DFT results

According to LDA, SnCd₂SSe₂ (P3m1, trigonal) (remark: without LO-TO splitting) has a maximum zone-center phonon frequency (no LO-TO splitting) of 208 cm⁻¹. According to rVV10, CeOHI (R-3m) (remark: without LO-TO splitting) has a maximum zone-center phonon frequency (no LO-TO splitting) of 1073 cm⁻¹. According to r²SCAN, ZnPd₂Cu (Fm3̄m, cubic) (constrained to the MgPd₂Cu lattice) (remark: without LO-TO splitting) has a maximum zone-center phonon frequency (no LO-TO splitting) of 186 cm⁻¹. According to HISS, KAgC₂ (P4/mmm, tetragonal) (remark: without LO-TO splitting) has a maximum zone-center phonon frequency (no LO-TO splitting) of 2111 cm⁻¹. Experimentally, it has a highest zone-centre phonon of 1963 cm⁻¹ (Raman). At the r²SCAN level, Cd₂Sn₂SSe₂Te (Pmm2, orthorhombic) (remark: without LO-TO splitting) shows a maximum zone-center phonon frequency (no LO-TO splitting) of 200 cm⁻¹. According to GGA-PBEsol, BaSrNb2O6 (Fm-3m) (at 10 GPa) (remark: without LO-TO splitting) has a maximum zone-center phonon frequency (no LO-TO splitting) of 809 cm⁻¹. At the vdW-DF2 level, KSrBi (F4̄3m, cubic) (remark: without LO-TO splitting) shows a maximum zone-center phonon frequency (no LO-TO splitting) of 117 cm⁻¹. At the GGA-PBEsol level, AgIn₂PSe₂ (I4̄m2, tetragonal) (-1% equibiaxial strain in (001)) (remark: without LO-TO splitting) shows a maximum zone-center phonon frequency (no LO-TO splitting) of 311 cm⁻¹.